{"formula": "TiAu2", "sg": "I4/mmm", "case": "+0.8% uniaxial strain along [100]", "xc": "MACE-MPA-0 (machine-learned potential)", "remark": "without LO-TO splitting", "top zone-centre optical mode [cm⁻¹]": 201}
{"formula": "CdBeSi2As4", "sg": "I-4, No. 82", "case": "uniaxial [001] strain of -2.25%, laterally clamped", "xc": "TPSSh", "calculated band-gap energy [eV]": 1.7}
{"formula": "PtIr3", "sg": "P4/mmm, No. 123", "xc": "HISS", "calculated band-gap energy [eV]": 0.0}
{"formula": "InAl3P2SbAs", "sg": "Amm2", "case": "at 3 GPa", "xc": "HISS+SOC", "volume [A^3/atom]": 23}
{"formula": "In2Zn2CdO6", "sg": "R3m, No. 160", "case": "at 10 GPa", "xc": "PBEsol", "volume [A^3/atom]": 13}
{"formula": "silicon phosphide", "sg": "P-3m1, No. 164", "case": "-2% (0001) biaxial strain", "xc": "r2SCAN+D3(BJ)", "lattice parameter a [Å]": 3.450, "unit-cell edge length c [Å]": 7.733, "calculated density [g/cc]": 2.461, "average nearest-neighbor distance ⟨dNN⟩ [Å]": 2.233, "shortest P nearest-neighbour distance [Å]": 2.233, "longest P–X distance (X = first-shell neighbor) [Å]": 2.233, "measured": "unstrained SiP (Cmc21): density = 2.4 g/cm³ (powder)"}
{"formula": "marcasite-type RuSb2", "sg": "Pnnm", "xc": "PBEsol+DMFT", "calculated band-gap energy [eV]": 0.0, "measured": "band gap = 0.29 eV (marcasite, single crystal, electrical resistivity)"}
{"formula": "KScTe2", "sg": "P-3m1, No. 164", "xc": "vdW-DF2", "elastic constant C13 [GPa]": 13.13, "elastic constant C33 [GPa]": 53.74, "elastic constant C44 [GPa]": 15.42, "Hill-averaged Poisson ratio": 0.243, "vL (polycrystal) [km/s]": 3.600, "vt (polycrystal) [km/s]": 2.097}
{"formula": "NiAs-type chromium(II) selenide", "xc": "r²SCAN", "remark": "not the ground state", "magnetic moment [Bohr magnetons per atom]": 2.0}
{"formula": "SrTiN2", "sg": "P4/nmm", "xc": "LDA", "volume [A^3/atom]": 14}
{"formula": "ordered Si0.5Ge0.5", "sg": "P-4m2, No. 115", "xc": "r²SCAN", "volume [A^3/atom]": 21}
{"formula": "D022-GaMn3", "case": "uniaxial strain ∥ [001]: +2%", "xc": "r²SCAN", "minimum optical phonon frequency ω_min at the Γ point (imaginary modes negative) [cm⁻¹]": 177.8}
{"formula": "Cu2PbO2", "sg": "I4_1/amd, No. 141", "xc": "WC", "calculated band-gap energy [eV]": 0.7, "measured": "Cu2PbO2 (C2/c): band gap = 1.7 eV (powder, optical measurement)"}
{"formula": "Ga7NAs6", "sg": "R3, No. 146", "xc": "PBEsol", "bulk modulus K [GPa]": 78}
{"formula": "In2ScYN4", "sg": "P4mm, No. 99", "xc": "TM", "formation energy from the elements [eV per atom]": -0.9}
{"formula": "ScHfSi", "sg": "Ima2, No. 46", "xc": "PBEsol", "formation energy from the elements [eV per atom]": -0.7}
{"formula": "PtMo2W", "sg": "Ama2, No. 40", "xc": "PBEsol", "minimum optical phonon frequency ω_min at the Γ point (imaginary modes negative) [cm⁻¹]": 91.48}
{"formula": "Ga6Sr4O12Te", "sg": "I-43m, No. 217", "xc": "LC-ωPBE", "Hill-averaged Poisson ratio": 0.367, "vL (polycrystal) [km/s]": 5.354, "vt (polycrystal) [km/s]": 2.456, "θD from elastic constants [K]": 307.6}
{"formula": "half-Heusler SnPdHf", "sg": "F-43m, No. 216", "case": "+2.4% biaxial strain in (111), no Poisson relaxation", "xc": "revM11", "calculated min. direct gap [eV]": 5.653}
{"formula": "Zn3As2O8", "sg": "P-1, No. 2", "xc": "PBEsol", "calculated band-gap energy [eV]": 2.1}
{"formula": "Ga2AgNaTe4", "sg": "I-4, No. 82", "case": "-1.5% (001) biaxial strain", "xc": "GLLB-SC", "calculated min. direct gap [eV]": 1.573}
{"formula": "HfSn2S4Se2", "sg": "Cm", "case": "-2.4% biaxial strain in the (001) plane", "xc": "r2SCAN+D3(BJ)", "longest S–X distance (X = first-shell neighbor) [Å]": 2.641, "out-of-plane strain normal to (001) [%]": 1.504}
{"formula": "Al6PdCuSr2", "sg": "Amm2, No. 38", "xc": "r2SCAN+SOC", "formation energy from the elements [eV per atom]": -0.4}
{"formula": "Ga4Ti2La", "sg": "I4/mmm, No. 139", "xc": "SOGGA", "density of electronic states g(E) within roughly 0.2 eV on either side of the Fermi level [states/eV per atom]": 0.870}